sodium monosulfide (Na2S) (space group P4_2/mnm)
functional: r2SCAN meta-GGA
atomic volume: 27.3 A^3/atom
experiment: Na2S (Fm-3m): volume = 23.39 Å³/atom (diffraction)

SrMn2P2 (space group I4/mmm)
functional: r2SCAN+rVV10
atomic volume: 19.4 A^3/atom

caesium platinide (Cs2Pt) (space group P6_3/mmc)
functional: HSEsol
atomic volume: 36.0 A^3/atom

NiCrVO7 (space group P1)
functional: r2SCAN+U
atomic volume: 12.7 A^3/atom

BaCaMgTe3 (space group Cmcm)
functional: r2SCAN meta-GGA
atomic volume: 35.0 A^3/atom

BiMnF8 (space group C2)
functional: r2SCAN+U+rVV10
atomic volume: 13.3 A^3/atom

glaserite-type K3YV2O8
functional: r2SCAN meta-GGA
atomic volume: 16.3 A^3/atom
experiment: volume = 16.37 Å³/atom (293 K, diffraction)

MnFeO4 (space group Pmn2_1)
functional: r2SCAN+U
atomic volume: 10.3 A^3/atom

BeSiO3 (space group Ama2)
functional: r2SCAN0
atomic volume: 12.0 A^3/atom

MnClF (space group Pmn2_1)
functional: r2SCAN+U+rVV10
atomic volume: 16.6 A^3/atom

HfBe5 (space group P6/mmm)
functional: GGA-PBE
atomic volume: 10.2 A^3/atom

Rb5Fe4O9 (space group C2)
functional: r2SCAN+U
atomic volume: 17.6 A^3/atom

ScCd3 (space group P6_3/mmc)
functional: r2SCAN meta-GGA
atomic volume: 21.1 A^3/atom
experiment: volume = 21.05 Å³/atom (diffraction)

magnesium orthotellurate (Mg3TeO6) (space group R3)
functional: GGA-PBE
atomic volume: 11.0 A^3/atom

KRh(CN)2 (space group Amm2)
functional: r2SCAN meta-GGA
atomic volume: 16.7 A^3/atom

rubidium tetrafluoroaluminate (RbAlF4) (space group P4/mmm)
functional: r2SCAN meta-GGA
atomic volume: 14.3 A^3/atom
experiment: RbAlF4 (P4/mbm): volume = 13.84 Å³/atom (diffraction)

LiNpO4 (space group C2/m), no spin
functional: r2SCAN meta-GGA
atomic volume: 12.2 A^3/atom

PrMgAl4 (space group F-43m)
functional: r2SCAN+rVV10
atomic volume: 20.2 A^3/atom

Y2Nb3Si4 (space group P2_1/c)
functional: r2SCAN meta-GGA
atomic volume: 18.0 A^3/atom

Y3AlO6 (space group Cmc2_1)
functional: r2SCAN meta-GGA
atomic volume: 13.0 A^3/atom

cubic PbHfO3 (space group Pm-3m)
functional: GGA-PBE
atomic volume: 14.5 A^3/atom
experiment: PbHfO3 (Pbam): volume = 14.10 Å³/atom (100 K, diffraction)

CsInBr4 (space group P4/n)
functional: r2SCAN+rVV10
atomic volume: 35.6 A^3/atom

CaTlSn2 (space group P4/mmm)
functional: r2SCAN meta-GGA
atomic volume: 27.2 A^3/atom

Bi2SiTeO8 (space group P-1)
functional: r2SCAN meta-GGA
atomic volume: 11.7 A^3/atom